LiScSiO4 (Pnma): calculated and measured properties

Volume
- calculated, r2SCAN+rVV10: 10.56 Å³/atom
- calculated, HSE06: 10.69 Å³/atom
- calculated, r2SCAN: 10.67 Å³/atom
- measured: 10.70 Å³/atom (diffraction)

Bulk modulus
- calculated, HSE06: 114 GPa
- calculated, r2SCAN: 113 GPa
- calculated, r2SCAN+rVV10: 114 GPa
- measured: 118 GPa (olivine, single crystal, 300 K, isothermal, K' fixed at 4, high-pressure X-ray diffraction)